AlCu3Te4 [No. 215], cobalt atom occupying an aluminum lattice site, site fraction 1/4
functional: MACE-MPA-0 (machine-learned potential)
substitution energy E_sub: 1.25 eV

InAgMg3 [No. 221], neutral silver antisite on the indium site, 30-atom simulation cell
functional: HSEsol
electronic density of states near the Fermi level (within about 0.4 eV): 0.287 states/eV per atom

AgAlSe2 [P3m1], (11-20) surface, 7.4 Å film
functional: PBEsol+D3
EA: 3.75 eV

CuPt3(1 1 0) surface [No. 123], film thickness 3.9 Å
functional: MEAM (force field)
γ_surf: 2.12 J m-2

211 MAX phase vanadium aluminum carbide, bismuth atom occupying a vanadium lattice site, site fraction 1/16
functional: OFR2
remark: doubtful: it includes the strain energy of another functional's geometry
substitution energy E_sub: 6.32 eV

germanium diiodide [No. 186], isolated sheet, 1-layer slab
functional: rVV10
calculated min. direct gap: 2.515 eV
expt.: bulk GeI2 (P-3m1): band gap 2.59 eV (optical measurement)

IrRuSrO6 [No. 149], neutral fluorine in an interstitial position, 27-atom simulation cell
functional: DFT-HSE06
remark: doubtful
calculated widest band gap in the vicinity of the Fermi level: 0.810 eV
calculated HOMO-LUMO gap: 0.000 eV
total spin magnetic moment of the cell: 4 μB
maximum spin magnetic moment on a single atom: 1.890 μB

SnGa2ZnSr [No. 44], neutral tin self-interstitial, 25-atom cell, chemical potentials of the pure elements
functional: r2SCAN+rVV10
formation energy: 3.38 eV

Pt8In [I4/mmm], (001) surface, 5.9 Å film
functional: DFT-r2SCAN
γ_surf: 1.92 J m-2

AlAg2(1 0 0) surface [No. 129], film thickness 4.3 Å
functional: MS-PBEl
WF: 4.19 eV

MnMgF4(0 0 1) surface [No. 15], film thickness 3.6 Å
functional: vdW-DF2
EA: 3.81 eV

PdCoY4(1 1 0) surface [No. 15], film thickness 12.7 Å
functional: DFT-HSE06
electronic density of states near the Fermi level (within about 0.2 eV): 0.831 states/eV per atom